{"compound": "6H-SiC", "space_group": "P6_3mc", "method": "GGA-PBE", "average volume per atom [Å³ per atom]": 10, "observed": "volume = 10.36 Å³/atom (6-layer polytype, diffraction)"}
{"compound": "low-temperature 2H-BaMnO3", "system": "+1% uniaxial strain parallel to [0001]", "method": "MACE-MPA-0 (machine-learned potential)", "average volume per atom [Å³ per atom]": 15, "observed": "unstrained BaMnO3 (P63cm): volume = 13.46 Å³/atom (diffraction)"}
{"compound": "orthorhombic gallium aluminum nitride GaAl2N3", "space_group": "Immm", "system": "biaxial ε_∥ = +2%, (001) plane", "method": "GGA-PBE", "average volume per atom [Å³ per atom]": 9}
{"compound": "cubic Mn-Rh-Ni-Sn compound MnRhNiSn", "space_group": "F-43m", "system": "5 GPa", "method": "GGA-PBEsol", "average volume per atom [Å³ per atom]": 14}
{"compound": "rhombohedral cadmium zinc telluride CdZnTe2", "space_group": "R3m", "system": "biaxial ε_∥ = -2%, (0001) plane", "method": "bond-order (force field)", "average volume per atom [Å³ per atom]": 30}
{"compound": "cubic tin fluoride SnF2", "space_group": "Fm-3m", "method": "LDA", "average volume per atom [Å³ per atom]": 15, "observed": "SnF2 (P212121): volume = 18.11 Å³/atom (diffraction)"}
{"compound": "rutile TiO2", "space_group": "P4_2/mnm", "system": "biaxial ε_∥ = +0.5%, (001) plane", "method": "r²SCAN+D3(BJ)", "average volume per atom [Å³ per atom]": 10, "observed": "unstrained TiO2 (P42/mnm): volume = 10.41 Å³/atom (diffraction)"}
{"compound": "tetragonal tantalum niobium carbide Ta4NbC5", "space_group": "I4/mmm", "method": "GGA-PBE", "average volume per atom [Å³ per atom]": 11}
{"compound": "tetragonal GeO2", "space_group": "I4_1/amd", "method": "MACE-MPA-0 (machine-learned potential)", "average volume per atom [Å³ per atom]": 11, "observed": "GeO2 (P42/mnm): volume = 9.26 Å³/atom (diffraction)"}
{"compound": "zinc-blende CuCl", "system": "-1% uniaxial strain parallel to [001]", "method": "RPBE", "average volume per atom [Å³ per atom]": 21, "observed": "unstrained CuCl (F-43m): volume = 19.90 Å³/atom (diffraction)"}
{"compound": "orthorhombic Ge2HfTiO6", "space_group": "Amm2", "method": "PW91", "average volume per atom [Å³ per atom]": 14}
{"compound": "trigonal Bi7AsSe4", "space_group": "P3m1", "method": "GFN1-xTB (tight binding)", "remark": "doubtful: it relaxed to a cell whose proportions differ from the given one's by over 8%", "average volume per atom [Å³ per atom]": 27}